DFT results

1. ordered Ba₀.₅Sr₀.₅SeO₄ [P3̄m1]: MACE-MPA-0 (machine-learned potential) Hill shear modulus 18.60 GPa, Young's modulus E in the Hill approximation 49.50 GPa, elastic constant C11 77.87 GPa, elastic constant C12 40.32 GPa, elastic constant C13 32.56 GPa, elastic constant C33 73.00 GPa
2. ordered Mg₀.₂Cd₀.₈Te [I4̄m2]: PET-OMat-S (machine-learned potential) Hill shear modulus 12.79 GPa, Young's modulus E in the Hill approximation 34.16 GPa, elastic constant C11 55.77 GPa, elastic constant C12 19.10 GPa, elastic constant C13 29.24 GPa, elastic constant C33 44.09 GPa
3. L12 AgCu₃: DFT-LDA Hill shear modulus 55.30 GPa, Young's modulus E in the Hill approximation 149.9 GPa, elastic constant C11 212.2 GPa, elastic constant C12 152.8 GPa, elastic constant C44 83.76 GPa, νH 0.355
4. Mg3 S2 Se2 Te2 Zn3 [C2]: DFT (PBEsol) Hill shear modulus 20.34 GPa, Young's modulus E in the Hill approximation 54.14 GPa, ω_max(Γ) of the simulation cell 324.2 cm-1, energy relative to the composition-weighted average of Mg₃SSeTe and Zn₃SSeTe in their Imm2 forms -10.98 meV atom⁻¹, νH 0.331, longitudinal sound speed in the polycrystalline material 4.405 km/s
5. CdAlSbSe [R3m]: MACE-MPA-0+D3(BJ) (machine-learned potential) Hill shear modulus 16.84 GPa, Young's modulus E in the Hill approximation 45.39 GPa, elastic constant C11 73.64 GPa, elastic constant C12 37.26 GPa, elastic constant C13 33.53 GPa, elastic constant C33 93.62 GPa
6. ordered Cd₀.₂Hg₀.₈S₀.₂Se₀.₂Te₀.₆ [Cm]: DFT (PBEsol) Hill shear modulus 14.51 GPa, Young's modulus E in the Hill approximation 39.37 GPa, ω_max(Γ) of the simulation cell 233.1 cm-1, energy relative to the composition-weighted average of Cd₅SSeTe₃ and Hg₅SSeTe₃ in their Cm forms -9.915 meV atom⁻¹, νH 0.357, longitudinal sound speed in the polycrystalline material 2.947 km/s
7. Hg3Zn3S2Te4 [P3m1]: Stillinger-Weber (force field) Hill shear modulus 18.65 GPa, Young's modulus E in the Hill approximation 50.39 GPa, elastic constant C11 78.35 GPa, elastic constant C12 44.84 GPa, elastic constant C13 42.51 GPa, elastic constant C33 92.43 GPa
8. gallium vanadate (GaVO₄) [Cmcm]: PET-MAD-S 1.6+D3(BJ) (machine-learned potential) Hill shear modulus 62.90 GPa, Young's modulus E in the Hill approximation 158.7 GPa, νH 0.261, longitudinal sound speed in the polycrystalline material 6.580 km/s, transverse wave speed cT in a polycrystalline solid 3.740 km/s, Debye temperature from elastic constants 550.6 K
9. Ag1 Ba2 Br6 Na1 [R3]: DFT (PBEsol) Hill shear modulus 4.54 GPa, Young's modulus E in the Hill approximation 12.59 GPa, elastic constant C11 29.73 GPa, elastic constant C12 21.18 GPa, elastic constant C13 15.39 GPa, elastic constant C33 17.15 GPa
10. Ag1 Bi1 Ca1 [F4̄3m]: DFT (PBEsol) Hill shear modulus 25.19 GPa, Young's modulus E in the Hill approximation 64.88 GPa, elastic constant C11 77.36 GPa, elastic constant C12 37.82 GPa, elastic constant C44 29.62 GPa, νH 0.288
11. MgHgSn2P4 [I-4]: PET-OMAD-S (machine-learned potential) Hill shear modulus 28.94 GPa, Young's modulus E in the Hill approximation 74.96 GPa, elastic constant C11 84.96 GPa, elastic constant C12 48.76 GPa, elastic constant C13 48.71 GPa, elastic constant C33 87.19 GPa
12. Cu3Sn [Pm-3m]: PET-OMAD-S (machine-learned potential) Hill shear modulus 34.51 GPa, Young's modulus E in the Hill approximation 93.94 GPa, elastic constant C11 154.0 GPa, elastic constant C12 92.29 GPa, elastic constant C44 37.18 GPa, ω_max(Γ) of the simulation cell 221.8 cm-1; vs measured: Cu3Sn (Pmmn): shear modulus 41.69 GPa (293 K, from Young's modulus and Poisson's ratio measured in compression); Cu3Sn (orthorhombic, Cmcm): Young's modulus 134 GPa
13. C4 V3 W1 [Amm2]: PET-OMAD-S (machine-learned potential) Hill shear modulus 51.23 GPa, Young's modulus E in the Hill approximation 142.7 GPa, νH 0.392, longitudinal sound speed in the polycrystalline material 6.460 km/s, transverse wave speed cT in a polycrystalline solid 2.719 km/s, Debye temperature from elastic constants 405.3 K
14. ordered Ga₀.₈Al₀.₂P₀.₈As₀.₂ [I4̄m2]: PET-OMAD-S (machine-learned potential) Hill shear modulus 43.44 GPa, Young's modulus E in the Hill approximation 109.5 GPa, elastic constant C11 143.0 GPa, elastic constant C12 29.12 GPa, elastic constant C13 56.55 GPa, elastic constant C33 115.3 GPa
15. C5 Hf1 Nb2 Si2 [P3m1]: SevenNet-0 (machine-learned potential) Hill shear modulus 52.85 GPa, Young's modulus E in the Hill approximation 146.0 GPa, elastic constant C11 290.0 GPa, elastic constant C12 146.9 GPa, elastic constant C13 157.4 GPa, elastic constant C33 355.1 GPa
16. In2Ga5As7 [R3m]: DFT (PBEsol) Hill shear modulus 35.64 GPa, Young's modulus E in the Hill approximation 90.09 GPa, elastic constant C11 115.7 GPa, elastic constant C12 39.23 GPa, elastic constant C13 33.27 GPa, elastic constant C33 129.8 GPa
17. ordered Hf₀.₅Ti₁.₅CN [I4/mmm]: PET-OMAD-S (machine-learned potential) Hill shear modulus 173.8 GPa, Young's modulus E in the Hill approximation 424.9 GPa, elastic constant C11 531.5 GPa, elastic constant C12 107.8 GPa, elastic constant C13 109.5 GPa, elastic constant C33 578.6 GPa
18. ordered CuGa₀.₅Al₀.₅O₂ [Pnnm]: DFT (PBEsol) Hill shear modulus 71.89 GPa, Young's modulus E in the Hill approximation 189.6 GPa, νH 0.319, longitudinal sound speed in the polycrystalline material 6.864 km/s, transverse wave speed cT in a polycrystalline solid 3.538 km/s
19. Ag1 Cu2 Ti1 [Fm3̄m]: PET-OMAD-S (machine-learned potential) Hill shear modulus 42.20 GPa, Young's modulus E in the Hill approximation 114.9 GPa, νH 0.362
20. chalcopyrite silver gallium telluride: r2SCAN meta-GGA Hill shear modulus 18.14 GPa, Young's modulus E in the Hill approximation 48.16 GPa, elastic constant C11 63.11 GPa, elastic constant C12 37.96 GPa, elastic constant C13 39.32 GPa, elastic constant C33 58.79 GPa
21. ordered Cd₀.₇₅Hg₀.₂₅S₀.₅Te₀.₅ [P3m1]: MACE-MPA-0 (machine-learned potential) Hill shear modulus 13.26 GPa, Young's modulus E in the Hill approximation 35.72 GPa, elastic constant C11 56.76 GPa, elastic constant C12 31.21 GPa, elastic constant C13 27.06 GPa, elastic constant C33 65.38 GPa
22. Al2 As6 Ga1 In3 [P3m1]: PET-MAD-S 1.6+D3(BJ) (machine-learned potential) Hill shear modulus 31.58 GPa, Young's modulus E in the Hill approximation 81.21 GPa, elastic constant C11 107.4 GPa, elastic constant C12 46.32 GPa, elastic constant C13 31.80 GPa, elastic constant C33 134.4 GPa
23. C2 Ta3 [P4/mbm]: PET-OMat-S (machine-learned potential) Hill shear modulus 111.0 GPa, Young's modulus E in the Hill approximation 292.6 GPa, elastic constant C11 430.6 GPa, elastic constant C12 237.9 GPa, elastic constant C13 169.4 GPa, elastic constant C33 403.6 GPa
24. Be1 S4 Zn3 [P4̄m2]: PET-OMAD-S (machine-learned potential) Hill shear modulus 39.27 GPa, Young's modulus E in the Hill approximation 101.3 GPa, elastic constant C11 140.1 GPa, elastic constant C12 33.51 GPa, elastic constant C13 64.09 GPa, elastic constant C33 117.5 GPa
25. Al5 Sn1 [Cmmm]: PET-OMAD-S (machine-learned potential) Hill shear modulus 15.65 GPa, Young's modulus E in the Hill approximation 43.62 GPa, νH 0.394, longitudinal sound speed in the polycrystalline material 4.773 km/s, transverse wave speed cT in a polycrystalline solid 1.999 km/s, Debye temperature from elastic constants 257.2 K
26. Lu1 N4 Sc3 [P4/mmm]: r2SCAN meta-GGA Hill shear modulus 162.6 GPa, Young's modulus E in the Hill approximation 385.1 GPa, elastic constant C11 420.8 GPa, elastic constant C12 84.30 GPa, elastic constant C13 100.4 GPa
27. C2 Nb3 Sn2 Ti1 [P3m1]: DFT (PBEsol) Hill shear modulus 78.92 GPa, Young's modulus E in the Hill approximation 202.7 GPa, elastic constant C11 236.2 GPa, elastic constant C12 70.73 GPa, elastic constant C13 142.1 GPa, elastic constant C33 259.5 GPa
28. Ba1 P1 Pd1 [P6₃/mmc]: PET-OMAD-S (machine-learned potential) Hill shear modulus 26.56 GPa, Young's modulus E in the Hill approximation 71.00 GPa, elastic constant C11 117.6 GPa, elastic constant C12 78.79 GPa, elastic constant C13 40.39 GPa, elastic constant C33 107.5 GPa
29. Ir1 Pt3 Sn8 [Pm3̄m]: MACE-MPA-0 (machine-learned potential) Hill shear modulus 27.06 GPa, Young's modulus E in the Hill approximation 73.46 GPa, ω_max(Γ) of the simulation cell 154.2 cm-1, energy relative to the composition-weighted average of PtSn₂ and IrSn₂ in their Fm3̄m forms -9.958 meV atom⁻¹, νH 0.357, longitudinal sound speed in the polycrystalline material 3.425 km/s
30. Co3 Cu1 Ni1 Ta1 [R3m]: MACE-MPA-0 (machine-learned potential) Hill shear modulus 80.30 GPa, Young's modulus E in the Hill approximation 216.2 GPa, ω_max(Γ) of the simulation cell 377.7 cm-1, energy relative to the composition-weighted average of TaNiCu₄ and TaNiCo₄ in their F4̄3m forms 47.84 meV atom⁻¹, νH 0.346, longitudinal sound speed in the polycrystalline material 5.597 km/s
31. ordered Mg₀.₇₅Zn₀.₂₅Cl₂ [C2]: DFT (PBEsol) Hill shear modulus 2.57 GPa, Young's modulus E in the Hill approximation 6.39 GPa, ω_max(Γ) of the simulation cell 373.1 cm-1, energy relative to the composition-weighted average of ZnCl₂ and MgCl₂ in their I4̄2d forms 0.480 meV atom⁻¹, νH 0.242, longitudinal sound speed in the polycrystalline material 1.945 km/s
32. NbAu [Pmma]: PET-OMat-S (machine-learned potential) Hill shear modulus 66.16 GPa, Young's modulus E in the Hill approximation 175.9 GPa, νH 0.329, longitudinal sound speed in the polycrystalline material 4.377 km/s, transverse wave speed cT in a polycrystalline solid 2.208 km/s, Debye temperature from elastic constants 282.6 K